Computed values

- cubic Laves phase SrPd2 (Fd-3m): r2SCAN, at 300 K with vibrations volume at 300 K with vibrations by r2SCAN 20.48 Å³ per atom; vs lab value: volume 19.77 Å³/atom (diffraction)
- Nb3Sb2Te5 (No. 217): r2SCAN, at 300 K with vibrations volume at 300 K with vibrations by r2SCAN 24.40 Å³ per atom
- CaPd2Si (Pnma): r2SCAN, at 300 K with vibrations volume at 300 K with vibrations by r2SCAN 17.90 Å³ per atom
- Cu2SiSe2S (No. 36): r2SCAN, at 300 K with vibrations volume at 300 K with vibrations by r2SCAN 19.73 Å³ per atom
- Ta4MoC4 (I4/m): r2SCAN, at 300 K with vibrations volume at 300 K with vibrations by r2SCAN 11.99 Å³ per atom
- Ge3AsP2 (No. 12): r2SCAN+rVV10, at 300 K with vibrations volume at 300 K with vibrations by r2SCAN 22.39 Å³ per atom
- CaSeO4 (No. 88): r2SCAN+rVV10, at 300 K with vibrations volume at 300 K with vibrations by r2SCAN 12.40 Å³ per atom
- ScAlB3 (Cmcm): r2SCAN, at 300 K with vibrations volume at 300 K with vibrations by r2SCAN 10.03 Å³ per atom
- LiBa2AlGe2 (No. 72): r2SCAN+rVV10, at 300 K with vibrations volume at 300 K with vibrations by r2SCAN 27.03 Å³ per atom
- Nb3Te4 (P63/m): r2SCAN, at 300 K with vibrations volume at 300 K with vibrations by r2SCAN 26.73 Å³ per atom; vs lab value: volume 25.69 Å³/atom (diffraction)
- SrYScTe4 (No. 62): r2SCAN, at 300 K with vibrations volume at 300 K with vibrations by r2SCAN 33.32 Å³ per atom
- CrCoSi (No. 62): r2SCAN, at 300 K with vibrations volume at 300 K with vibrations by r2SCAN 12.09 Å³ per atom